DFT results

formula	symmetry	system	experiment	method	remark	result
tetragonal ZnV₂O₄	-	Na_V, 1 of 8 replaced	-	GGA-PBEsol	not the ground state	N(E) within ~0.4 eV of EF 0.582 states/eV per atom; spin polarization ratio near the Fermi energy 81.57 %; net μ_spin per cell 11.98 μ_B; largest on-site spin moment 1.518 μ_B
ZrMoN(110) surface	P4/nmm, No. 129	9.0 Å thick film	-	GGA-PBEsol	-	vacuum work function 3.7 eV
CaPdCd(010) surface	Pnma, No. 62	8.6 Å thick film	-	GGA-PBEsol	-	surface energy γ 1.0 J m-2
ordered Mg₀.₄Cd₀.₆S₀.₈Se₀.₂	Imm2, No. 44	Te_S (site 2 of 4), 1 of 20 replaced	-	SevenNet-0 (machine-learned potential)	-	substitution energy E_sub 0.5 eV
Sn₃Sb₂As(100) surface	I4/mmm, No. 139	8.5 Å thick film	-	HSE12	-	N(E) within ~0.2 eV of EF 0.358 states/eV per atom
La₂SeF₂Cl₂	R-3m, No. 166	2D sheet, 1-layer-thick film	-	HSE06+D3	-	ionisation energy 7.3 eV
Sr₃InO	Pmma, No. 51	neutral V_Sr (9-fold site), 30-atom cell, chemical potentials of the pure elements	-	GGA-PBEsol	-	energy of formation 2.2 eV
tellurium trioxide	C2/m, No. 12	-	TeO3 (R-3c): volume 11.35 Å³/atom (diffraction)	HSE06+D3	-	average volume per atom 14 A^3/atom
NaLiZnTe₂(11-20) surface	P3m1, No. 156	8.8 Å thick film	-	r2SCAN+SOC	-	ionisation energy 5.1 eV
Ga8As5Sb3	P-4	neutral Ga-on-Sb antisite (site 1 of 2), 32-atom cell, from the pure elements	-	HSE06	doubtful: it includes the strain energy of another functional's geometry	energy of formation 1.9 eV
LaGe5	Immm	Sn substituting for Ge (10-fold site), 1 in 20	-	vdW-DF3-opt2	doubtful: it includes the strain energy of another functional's geometry	substitution energy E_sub 0.0 eV
ordered K₀.₅Na₀.₅TlO(010) surface	Cm, No. 8	5.3 Å thick film	-	HSE06	-	avg. NN distance rNN 2.264 Å; z_max − z_min of the slab's atomic positions 4.108 Å; shortest interatomic distance 2.165 Å
Ca4LaY3Te7S	Cm	far pair	-	mBEEF	doubtful: it includes the strain energy of another functional's geometry	pair interaction energy E_int (negative values indicate attraction) 0.038 eV
Cd₃In₂O₆	R3m, No. 160	-	-	DSH	-	theoretical largest energy gap near the Fermi level 2.080 eV; theoretical E_gap (HOMO-LUMO) 2.080 eV
Co2Sb3	R-3c	-	-	PET-OMat-S (machine-learned potential)	-	lowest optical phonon frequency at Γ (imaginary shown as negative) 70.27 cm⁻¹
TlAuI₆(010) surface	C2/m, No. 12	11.2 Å thick film	-	r²SCAN	-	ionisation energy 6.1 eV
Mn₂Hg₅	P4/mbm, No. 127	-	-	PBEsol+DMFT	-	largest long-lived d-shell local moment in the paramagnetic state 3.691 μ_B; largest instantaneous d-shell magnetic moment 3.770 μ_B
Ga5AlAs5Sb	Cm	neutral H interstitial, 36-atom cell	-	r²SCAN	-	maximum host-atom displacement 0.505 Å
NbRhNi(100) surface	Amm2, No. 38	9.6 Å thick film	-	r²SCAN	-	avg. NN distance rNN 2.563 Å; z_max − z_min of the slab's atomic positions 7.711 Å; shortest interatomic distance 2.523 Å
Zr2PdGe2	P4/mbm	-	-	GGA-PBEsol	-	isotropic shear modulus μ (Hill approximation) 79.54 GPa; Hill Young's modulus EH 203.1 GPa; elastic modulus C11 234.5 GPa; elastic modulus C12 103.9 GPa; elastic modulus C13 117.4 GPa; elastic modulus C33 217.9 GPa
AgCd	Pm-3m, No. 221	Li_Ag, 25% Li doping	-	rSCAN	-	N(E) within ~0.4 eV of EF 0.250 states/eV per atom
MgYScAl	F-43m, No. 216	-	-	r2SCAN+rVV10	-	N(E) within ~0.2 eV of EF 0.587 states/eV per atom; avg. Fermi velocity vF 3.631 10⁵ m/s
3R-copper indium oxide	-	Ti_Cu, 1 of 7 replaced	-	SOGGA	doubtful: the moment doesn't fit the electron count, so bands are partly filled on this k-mesh	theoretical E_gap (HOMO-LUMO) 0.000 eV
Sn₃P₄	R-3m, No. 166	-	-	HSE06	-	theoretical band gap 0.0 eV
Ca₂MoN₃(001) surface	P-1, No. 2	11.8 Å thick film	-	vdW-DF-C09	doubtful: it includes the strain energy of another functional's geometry	surface energy γ 1.2 J m-2
Au6Zn8Sn	R-3	neutral Sn interstitial, 30-atom cell	-	r²SCAN	-	N(E) within ~0.4 eV of EF 0.225 states/eV per atom
ordered Sr₀.₅Ca₀.₅O₂(010) surface	C2/m, No. 12	9.5 Å thick film	-	HISS	-	theoretical min. direct gap 4.613 eV
Cd2OS	Cm	(010) surface, 3.9 Å film	-	r²SCAN	-	surface energy γ 0.5 J m-2
CdHg3Se3Te	R3m	neutral Cd vacancy, 32-atom cell	-	r²SCAN	-	average outward breathing displacement of the defect's nearest neighbours -0.222 Å; maximum host-atom displacement 0.386 Å
LaNi₄Si	Cmmm, No. 65	neutral V_Si, periodic cell with 36 atoms	-	MS0	-	N(E) within ~0.4 eV of EF 0.595 states/eV per atom
delafossite LaCuO₂	R-3m, No. 166	W_La, 1 of 8 replaced	-	r²SCAN	-	substitution energy E_sub 7.3 eV
Au2Zn2In	P4/mbm	-	-	PBEsol+SOC	-	lowest optical phonon frequency at Γ (imaginary shown as negative) 16.03 cm⁻¹